Simulation summary

Formula & Space group & System & expt. & Method & Remark & Result \\
\hline
ZnSnBr6 & - & sheet, +1% biaxial strain in its plane & - & r²SCAN & - & valence band maximum below the vacuum level 7.48 eV \\
NiClI & - & sheet & - & vdW-DF2 & doubtful & electron affinity χ 6.17 eV \\
antiperovskite Mn3PdN & Pm-3m & - & volume = 12.60 Å³/atom (diffraction) & GGA-PBEsol & not the ground state & atomic volume 11.5 Å^3/atom \\
intermetallic Ti$_{3}$Zn & Pmm2, #25 & - & - & PET-OMat-S (machine-learned potential) & without LO-TO splitting & ω$_{max}$(Γ) 238 cm^-1 \\
ordered Hf$_{0.25}$Zr$_{0.75}$S$_{2}$ & C2/m, #12 & - & - & GGA-PBE & doubtful: the gap is so narrow that the bands may be crossed or inverted & calculated band gap 0.07 eV \\
Hf$_{8}$O$_{13}$ (hafnium oxide) & R$\bar{3}$, #148 & -1.6% equibiaxial strain in (10$\bar{1}$0) & - & GGA-PBEsol & doubtful & m$_{e}$* 0.55 m_0 \\
β-quartz GeO$_{2}$ & - & - & GeO2 (P42/mnm): volume = 9.20 Å³/atom (diffraction) & PW91 & - & atomic volume 16.9 Å^3/atom \\
ordered Hf$_{0.4}$Ti$_{0.6}$O$_{2}$ & R$\bar{3}$m, #166 & - & - & GGA-PBE & - & ρ 7.295 g/cm^3; mean distance to the closest neighbouring atom 2.081 Å; cell parameter a 3.519 Å; c-axis lattice parameter 42.06 Å; mean distance d$_{avg}$ of the 8 nearest atoms from the Ti site 2.108 Å \\
intermetallic W$_{2}$IrPt & Pmm2, #25 & - & - & TPSS & - & D(E) averaged from about 0.2 eV below to about 0.2 eV above E$_{F}$ 0.477 states/eV per atom; average v$_{F}$ 5.550 10⁵ m/s \\
YAs (yttrium arsenide) & Fm$\bar{3}$m, #225 & in the LaAs lattice & - & WC & - & D(E) averaged from about 0.2 eV below to about 0.2 eV above E$_{F}$ 0.100 states/eV per atom \\
Ge$_{2}$HfO$_{8}$Zr & Amm2, #38 & - & - & r²SCAN & - & atomic volume 10.7 Å^3/atom \\
ordered AlAs$_{0.5}$Sb$_{0.5}$ & P3m1, #156 & in the Ga$_{2}$AsSb lattice & - & r2SCANh & - & calculated min. direct gap 1.518 eV \\
YSc$_{4}$N$_{5}$ (yttrium scandium nitride) & C2/m, #12 & -1% equibiaxial strain in (001) & - & r²SCAN & - & cell parameter a 10.66 Å; lattice parameter b 3.213 Å; c-axis lattice parameter 7.977 Å; ρ 4.710 g/cm^3; mean distance to the closest neighbouring atom 2.231 Å; d$_{min}$(N–first shell) 2.213 Å \\
2H-CSi & - & - & band gap = 3.3 eV (2H, 298 K, indirect, approximate) & HSE06@PBE & - & calculated band gap 3.21 eV \\
MoS$_{2}$TaTe$_{2}$ & P3m1, #156 & +2.4% equibiaxial strain in (0001) & - & PBE+D3(BJ) & - & cell parameter a 3.472 Å; c-axis lattice parameter 12.63 Å; ρ 7.511 g/cm^3; mean distance to the closest neighbouring atom 2.562 Å; d$_{min}$(Mo–first shell) 2.451 Å; maximum first-shell bond length around molybdenum 2.734 Å \\
Na2IrO3 & C2/m & - & ordered moment = 0.22 μB (single crystal, for Ir, single-crystal neutron diffraction) & HSEsol & - & maximum site-projected spin moment 0.598 μ_B \\
CuBiSe$_{2}$ (copper bismuth selenide) & Pmmn, #59 & - & - & PBE+D3(BJ) & - & atomic volume 23.0 Å^3/atom \\
AgLaOS & P3m1, #156 & uniaxial strain ∥ [1$\bar{1}$00]: +2.4% & - & GGA-PBEsol & - & average lateral strain -1.065 % \\
CMg$_{2}$Na$_{2}$S & P4mm, #99 & - & - & SevenNet-l3i5 (machine-learned potential) & without LO-TO splitting & ω$_{max}$(Γ) 477 cm^-1 \\
α-Ga$_{2}$O$_{3}$ & R$\bar{3}$c, #167 & uniaxial strain ∥ [0001]: -1% & unstrained Ga2O3 (α (corundum), R-3c): smallest direct gap = 5.3 eV & HSE06@PBE & - & calculated min. direct gap 4.653 eV \\
ordered Sc$_{0.75}$Ga$_{0.25}$N & Fmmm, #69 & - & - & HSE & doubtful: it includes the strain energy of another functional's geometry & ΔE relative to the Pmmm configuration 5.236 meV per atom \\
GaP (gallium phosphide) & - & - & band gap = 2.26 eV (cubic, 300 K) & HSE & - & calculated band gap 2.33 eV \\
Mg$_{5}$SnO$_{6}$ (magnesium tin oxide) & Cm, #8 & - & - & GGA-PBEsol & - & calculated band gap 1.80 eV \\
B1 InN & - & - & InN (P63mc): volume = 15.39 Å³/atom (diffraction) & optB88-vdW & - & atomic volume 13.0 Å^3/atom \\
AlB$_{3}$N$_{4}$ & P$\bar{4}$m2, #115 & (110) biaxial strain, ε$_{∥}$ = +3%, ε$_{⊥}$ = 0 & - & GGA-PBE & - & hole effective mass (harmonic mean over directions) 0.761 m_0; strain energy E$_{s}$ 26.73 meV per atom; average in-plane stress (tensile positive) 20.23 GPa \\
AlBGaN$_{3}$ & P3m1, #156 & at 12 GPa & - & HSE & - & calculated min. direct gap 5.102 eV \\
AlTaO4 & P-421m & - & - & GGA-PBEsol & - & calculated min. direct gap 3.588 eV \\
tetragonal Si$_{2}$W & I4/mmm, #139 & - & volume = 13.48 Å³/atom (diffraction) & r²SCAN & - & atomic volume 13.4 Å^3/atom \\
Mo$_{3}$InS$_{3}$ (molybdenum indium sulfide) & P6$_{3}$/m, #176 & - & - & DFT-LDA & - & min. optical phonon freq. at Γ (imag. as negative) 40.57 cm^-1 \\
Zn2SnHfO6 & R3 & - & - & GGA-PBE & - & calculated min. direct gap 2.756 eV \\
B$_{3}$Ni$_{4}$O$_{10}$Sb & Cm, #8 & - & - & r²SCAN & - & net magnetization 0.00 Bohr magnetons per atom \\
PbCd$_{2}$Se$_{3}$ (lead cadmium selenide) & Imm2, #44 & - & - & GGA-PBE & - & calculated band gap 1.57 eV \\